{"formula": "CsSbS2", "sg": "P21/c", "xc": "r2SCAN0", "length of lattice vector a [Å]": 7.946, "b-axis length [Å]": 9.910, "lattice constant c [Å]": 7.012, "lattice angle β [deg]": 99.70, "expt.": "a = 7.715, c = 7.059 Å (structure determination, on the paper's own axes)"}